InAl2P2As in #44 by PBEsol -> formation energy from the elements -0.41 eV atom⁻¹
K2GaH5 in #123 by RPA@r²SCAN -> formation energy from the elements -0.14 eV atom⁻¹
Sn2PtSSe5 in #156 by optB88-vdW -> volume 24.7 Å³ per atom
Ni3Pb in #221, at the lattice parameters of Pt3Pb by revTPSS -> D(E) averaged from about 0.2 eV below to about 0.2 eV above E_F 0.856 states/eV per atom, Fermi velocity averaged over the Fermi surface 1.160 10⁵ m/s, spin polarization ratio near the Fermi energy -24.27 %, largest on-site spin moment 0.058 μB
RuGaGe in #216 by r2SCAN -> volume 16.7 Å³ per atom
CdZn3Se2Te2 in R3m by r2SCAN -> D_calc 5.522 g/cc, mean nearest-neighbor separation 2.553 Å, cell length a 4.232 Å, cell length c 41.98 Å, mean distance between the cadmium site and the 4 closest atoms 2.723 Å
2H-ScCuO2 in #194, pressurized to 7.5 GPa by rigid-ion Morse (force field) -> volume 12.1 Å³ per atom [experiment: ScCuO2 (P63/mmc) at ambient pressure: volume = 12.74 Å³/atom (290 K, diffraction)]
SrPbFeNbO6 in F-43m by vdW-DF (remark: not the ground state) -> magnetization M 0.49 μB/atom
FeCo2NiN in P4/mmm by r2SCAN -> magnetization M 1.34 μB/atom
SrCu2O2 in #141, +1% axial strain in the [001] direction by r2SCAN -> calculated lowest direct band-gap energy E_dir 2.111 eV [experiment: unstrained SrCu2O2 (tetragonal, I41/amd): optical gap = 3.3 eV (direct, approximate)]
SrPtO3 in #74, +2% biaxial strain in (100), no Poisson relaxation by MACE-MPA-0 (machine-learned potential) -> minimum optical phonon frequency ω_min at the Γ point (imaginary modes negative) 60.07 cm-1
SnCSi in Imm2, +2.4% biaxial strain in the (001) plane by r2SCAN (remark: without LO-TO splitting) -> ω_max(Γ) 581 cm-1